Simulation summary

Formula; Space group; Case; expt.; Method; Result
SnGeSi₆; R3m, #160; under an applied pressure of 2 GPa; -; DFT-HSE06; theoretical direct band gap 0.799 eV
HfVCl₈; P2, #3; -; -; PBE+D3(BJ); "ρ_calc 3.330 g/cm³; mean nearest-neighbor separation 2.307 Å; unit-cell edge length a 6.046 Å; b-axis length 7.193 Å; cell length c 6.197 Å; lattice angle β of the conventional cell 108.3 deg"
Ba₂ZrTiO₆; P4/mmm, #123; -; Ba2ZrTiO6 (alloy, Pm-3m): band gap 3.3 eV (diffuse reflectance); DFT-HSE06; theoretical energy band gap 3.60 eV
GaAl₃As₄; Pmm2, #25; -; -; DFT-PBEsol; "polycrystalline transverse sound velocity 3.133 km s⁻¹; Debye temperature (elastic) 364.9 K"